Simulation summary

PBE+D3(BJ) predicts that PbGeBr6 (P312) has a V/N of 34.7 Å³ per atom.

SevenNet-l3i5 (machine-learned potential) predicts that CoMnNi3Pd3 (P-4m2, #115) has a VRH shear modulus G of 65.68 GPa, a Young's modulus E in the Hill approximation of 175.4 GPa, an elastic tensor component C11 of 228.4 GPa, an elastic tensor component C12 of 146.0 GPa, an elastic tensor component C13 of 154.0 GPa and an elastic tensor component C33 of 238.8 GPa.

PET-OMat-S (machine-learned potential) gives CdHgSe2 (P3m1, #156) (+0.75% uniaxial deformation along [1-100]) a V/N of 30.5 Å³ per atom.

WC gives NiRu (R-3m, #166) (+1% (0001) biaxial strain) an electronic density of states near the Fermi level (within about 0.2 eV) of 1.428 states/eV per atom.

GGA-PBEsol gives LaPd2As2 (I4/mmm) (on the lattice of SrPd2As2) an electronic density of states near the Fermi level (within about 0.2 eV) of 0.344 states/eV per atom.

GGA-PBEsol predicts that RuCuAl2 (P4/mmm) has a (ρλ)_avg over directions of 12.10 10⁻¹⁶ Ω m², a ρλ perpendicular to the c-axis of 12.11 10⁻¹⁶ Ω m², a c-axis resistivity–mean free path product of 12.09 10⁻¹⁶ Ω m², a Poisson's ratio from the Hill-averaged bulk and shear moduli of 0.274, a polycrystalline longitudinal elastic wave velocity vl of 6.485 km s⁻¹ and a transverse sound velocity vt of the polycrystalline aggregate of 3.618 km s⁻¹.

r²SCAN gives BiSb3Se2Te4 (Imm2, #44) (P = 1.5 GPa) an electronic density of states near the Fermi level (within about 0.2 eV) of 0.560 states/eV per atom.

GGA-PBEsol gives a sheet of HfSSe (remark: without LO-TO splitting) an ω_max(Γ) of 309 1/cm.

GGA-PBEsol gives NaCl-type BeS a V/N of 12.1 Å³ per atom.

rSCAN predicts that TiNbW2Co8 (P3m1) has an electronic density of states near the Fermi level (within about 0.4 eV) of 1.145 states/eV per atom, a DOS spin polarization near EF of -23.18 % and a maximum local spin moment of 1.639 μ_B.

GGA-PBE gives N2NbRu (P3m1, #156) an electronic density of states near the Fermi level (within about 0.2 eV) of 0.420 states/eV per atom.

GGA-PBEsol predicts that Sr3Zr3Sn2C2 (P-4m2) has a formation energy from the elements of -0.20 eV/atom.

GGA-PBEsol gives C2Hf3 (P6_3/mmc, #194) (P = 8 GPa) an electronic density of states near the Fermi level (within about 0.2 eV) of 0.220 states/eV per atom.

GGA-PBE gives N2NbTi2 (R3m, #160) an electronic density of states near the Fermi level (within about 0.2 eV) of 0.417 states/eV per atom.

SevenNet-l3i5 (machine-learned potential) gives TiTaO4 (Cmc21) a V/N of 12.6 Å³ per atom.

GGA-PBEsol predicts that an atomically thin sheet of NbS2 has a work function Φ of 5.34 eV.

SevenNet-l3i5 (machine-learned potential) gives MnP-type NiSi (P = 1.5 GPa) a V/N of 12.1 Å³ per atom. When NiSi (Pnma) at ambient pressure is measured, the volume is 12.10 Å³/atom (diffraction).

r²SCAN predicts that Na3Cr2Co2O8 (Pmmn) has a net spin moment of 0.00 Bohr magnetons per atom.

GGA-PBE gives Al2LaO6Y (I-42m, #121) an electron band mass of 0.66 m0.

HSE06@PBE gives Mo2SSe3 (P3m1, #156) (+0.75% (0001) biaxial strain) a calculated min. direct gap of 1.585 eV.

DFT-LDA gives cubic BaO3Zr (Pm-3m, #221) (initial space group: Pm-3m) a calculated electronic band gap of 3.18 eV. In the lab, BaO3Zr (Pm-3m) shows a band gap of 5.0 eV (perovskite, powder, optical spectroscopy).

PET-MAD-S 1.6 (machine-learned potential) predicts that BiGeSbTe4 (R3m, #160) (remark: doubtful: it includes the strain energy of another functional's geometry) has a formation energy from the elements of -0.16 eV/atom.

GGA-PBE gives Ba2O6TaTi (P4/mmm, #123) a V/N of 13.6 Å³ per atom.

MACE-MPA-0 (machine-learned potential) predicts that BiO4Sb (P-4m2, #115) has a V/N of 13.0 Å³ per atom. Measurements on BiO4Sb (C2/c) find a volume of 12.86 Å³/atom (293 K, diffraction).

PBE+U predicts that CoCsO8Sn3 (Cm, #8) has a unit-cell edge length a of 14.93 angstrom, a cell length b of 3.253 angstrom, a c lattice constant of 10.59 angstrom and a cell angle beta (conventional cell) of 134.7 °.

HSE predicts that an atomically thin sheet of In2SeTe (+2% in-plane uniaxial strain perpendicular to the shortest lattice vector) has a calculated min. direct gap of 1.831 eV.

rSCAN gives BiKNaNbO6 (Pmmm, #47) (remark: doubtful) an electronic density of states near the Fermi level (within about 0.2 eV) of 0.061 states/eV per atom.

r2SCAN+rVV10 predicts that FeMnPt2 (I-4m2, #119) has a net spin moment of 0.15 Bohr magnetons per atom.

PET-MAD-S 1.6 (machine-learned potential) gives BaGaIn2NaP4 (P-42m, #111) (-1.5% uniaxial deformation along [001]) an E_strain of 0.701 meV atom⁻¹ and a stress along the uniaxial loading direction (positive for tension) of -0.513 GPa.

GGA-PBE predicts that spinel CdSe4Y2 has a V/N of 29.4 Å³ per atom.

GGA-PBEsol predicts that wurtzite CdTe (P63mc) (-0.5% uniaxial strain along [1-100]) has a unit-cell edge length a of 4.554 angstrom, a c lattice constant of 7.502 angstrom, a ρ_calc of 5.894 g/cm^3, a nearest-neighbor distance averaged over all atoms of 2.798 angstrom, a smallest first-neighbour distance of cadmium of 2.798 angstrom and a largest Cd–ligand distance in the first coordination shell of 2.805 angstrom. Measurements on unstrained CdTe (wurtzite, P63mc) find a = 4.57, c = 7.47 Å (298 K) and a density of 5.9 g/cm³ (300 K).

GGA-PBEsol gives MnP-type CrP a unit-cell edge length a of 5.280 angstrom, a cell length b of 3.018 angstrom, a c lattice constant of 5.890 angstrom, a ρ_calc of 5.872 g/cm^3, a nearest-neighbor distance averaged over all atoms of 2.283 angstrom and a minimum Cr–neighbor distance d_min of 2.283 angstrom. In experiments on it, a = 5.366, b = 3.13, c = 5.94 Å (diffraction, on the paper's own axes) and the density is 5.49 g/cm³ (X-ray).